First-principles data

Compound & Symmetry & Case & measured & Theory & Average volume per atom [A^3/atom] \\
\hline
Cu$_{2}$ZnSnS$_{4}$ & I-42m & +0.5% axial strain in the [001] direction & unstrained Cu2ZnSnS4 (I-4): volume = 20.02 Å³/atom (293 K, diffraction) & PBE & 20.5 \\